| crystal | symmetry | system | experimental value | theory | remark | result |
|---|---|---|---|---|---|---|
| V2Se3S | - | sheet | - | LDA | - | D(E) averaged from about 0.2 eV below to about 0.2 eV above E_F 0.696 states/eV per atom; electron spin polarization in an energy window around E_F -19.12 %; maximum atom-resolved spin moment 0.470 μ_B |
| KCdI3 (potassium cadmium iodide) | Pm-3m | - | - | PET-OMat-S (machine-learned potential) | - | heat of formation -0.97 eV atom⁻¹ |
| PbGe2SiO8 | P2 | - | - | PBE | - | Hill-averaged shear modulus G_H 78.67 GPa; Young's modulus (Voigt–Reuss–Hill average) 206.3 GPa; isotropic Poisson ratio (VRH) 0.311; longitudinal wave speed c_L in a polycrystal 6.460 km s⁻¹; speed of sound (shear waves, polycrystal) 3.382 km s⁻¹ |
| ordered Ga0.5Al0.5N | P3m1 | +3% strain along the [0001] axis, no transverse cell relaxation | Ga0.5Al0.5N (alloy, P63mc): electronic permittivity = 4.4 (film, in the basal plane, infrared ellipsometry) | PBEsol | - | lowest zone-center optical phonon frequency (negative if imaginary) 180.3 cm^-1; average ε_∞ 5.258; mean long-wavelength refractive index 2.293; birefringence (n_e − n_o) 0.065 |
| HgS | P63mc | +2.25% biaxial strain in the (0001) plane | unstrained HgS (F-43m): volume = 25.05 Å³/atom (diffraction) | PBEsol+D3(BJ) | - | volume per atom 25.3 Å³/atom |
| Al2O3 (aluminum oxide) | R3m | under biaxial strain of -3% in the (0001) plane, other dimensions fixed | - | PET-OMAD-S (machine-learned potential) | - | lowest zone-center optical phonon frequency (negative if imaginary) 238.0 cm^-1 |
| NbPF | P-6m2 | - | - | SCAN | doubtful | D(E) averaged from about 0.2 eV below to about 0.2 eV above E_F 0.418 states/eV per atom |
| Li2HOI | Pnma | - | - | PBEsol | - | lowest zone-center optical phonon frequency (negative if imaginary) 25.73 cm^-1 |
| Zr3CN | R3m | - | - | PBEsol | - | a 3.288 angstrom; lattice parameter c 23.61 angstrom; D_calc 6.755 g/cc; average nearest-neighbor distance 2.262 angstrom |
| intermetallic Sc2V2NiCu | P4/mmm | - | - | PBEsol | - | volume per atom 15.0 Å³/atom |
| intermetallic Mn6FeCu | Pm-3 | - | - | r2SCAN | doubtful | volume per atom 10.5 Å³/atom |
| Ga7P2As5 | R3m | - | - | GFN1-xTB (tight binding) | - | volume per atom 23.5 Å³/atom |
| ordered In0.25Ga0.75N | P3m1 | under biaxial strain of +1% in the (0001) plane | - | PET-OMAD-S (machine-learned potential) | - | volume per atom 12.6 Å³/atom |
| ordered In0.75Ga0.25Te | P3m1 | - | - | PET-OMAD-S+D3(BJ) (machine-learned potential) | - | volume per atom 31.6 Å³/atom |
| MgVAsO6 | Cm | at p = 4.5 GPa | - | r2SCAN | - | a 9.072 angstrom; unit cell dimension b 3.512 angstrom; lattice parameter c 6.408 angstrom; D_calc 4.401 g/cc; average nearest-neighbor distance 1.751 angstrom; shortest center-to-vertex distance in the As coordination polyhedron 1.695 angstrom |
| GaVTe4 (gallium vanadium telluride) | P2/m | - | - | PBE+D3(BJ) | - | volume per atom 25.6 Å³/atom |
| ordered InP0.5As0.5 | P-4m2 | +1.5% [110]/[001] shear strain | - | MACE-MPA-0 (machine-learned potential) | - | total energy per atom referenced to zero strain 0.675 meV/atom; τ_shear 0.513 GPa |
| RuCoSi2 (ruthenium cobalt silicide) | P4/mmm | under biaxial strain of +3% in the (001) plane | - | PBEsol | - | out-of-plane strain ε_⊥ for the (001) orientation -1.776 % |
| ordered Ba0.5Sr0.5Sb2O6 | P2/m | - | - | PBEsol | - | volume per atom 15.3 Å³/atom |
| 3R-NbS2 | R3m | - | - | LDA (VWN) | - | D(E) averaged from about 0.2 eV below to about 0.2 eV above E_F 0.859 states/eV per atom; mean carrier speed at the Fermi energy 2.548 10⁵ m/s |
| B2 TiRu | Pm-3m | at p = 2 GPa | TiRu (Pm-3m) at ambient pressure: volume = 14.42 Å³/atom (diffraction) | PBE | - | volume per atom 14.5 Å³/atom |
| ordered Mg0.2Zn0.8S | R3m | - | - | PET-OMat-S (machine-learned potential) | - | heat of formation -0.93 eV atom⁻¹ |
| intermetallic MnFeAuAl | F-43m | cell parameters taken from MnFeNiAl | - | MACE-MPA-0 (machine-learned potential) | - | Hill-averaged shear modulus G_H 72.26 GPa; Young's modulus (Voigt–Reuss–Hill average) 200.7 GPa; stiffness matrix element C11 331.5 GPa; stiffness matrix element C12 285.2 GPa; stiffness matrix element C44 147.4 GPa; isotropic Poisson ratio (VRH) 0.389 |
| PbTi2SnO6 (lead titanium tin oxide) | P4mm | - | - | MACE-MPA-0 (machine-learned potential) | doubtful: it relaxed to a cell whose proportions differ from the given one's by over 8%; without LO-TO splitting | top zone-centre optical mode 801 cm^-1 |
| intermetallic LiMg2Zn | Fm-3m | - | - | PBE | - | incompressibility 41 GPa |
| bcc Sr | - | - | - | r2SCAN | - | D(E) averaged from about 0.2 eV below to about 0.2 eV above E_F 1.199 states/eV per atom |
| Cu2HgSnO4 (copper mercury tin oxide) | I-42m | - | - | PBEsol | - | D(E) averaged from about 0.2 eV below to about 0.2 eV above E_F 0.524 states/eV per atom; electron spin polarization in an energy window around E_F -46.43 %; maximum atom-resolved spin moment 0.144 μ_B |
| B1 YAs | - | - | - | PBE | - | D(E) averaged from about 0.2 eV below to about 0.2 eV above E_F 0.110 states/eV per atom; directionally averaged bare plasma frequency 2.279 eV; orientation-averaged ρλ product 65.64 10⁻¹⁶ Ω m² |
| PdSi (palladium silicide) | P213 | - | - | MACE-MPA-0 (machine-learned potential) | - | incompressibility 116 GPa |
| cubic LaH2 | - | - | bulk modulus = 66.7 GPa (at room temperature, by high-pressure x-ray diffraction) | r2SCAN | - | incompressibility 64 GPa |
| ordered GaP0.875As0.125 | F-43m | under biaxial strain of +2.25% in the (111) plane | - | r2SCAN | - | computed bandgap 1.27 eV |
| ordered Cd0.5Hg0.5Te | P3m1 | - | - | PBEsol+D3 | - | lowest zone-center optical phonon frequency (negative if imaginary) 14.10 cm^-1 |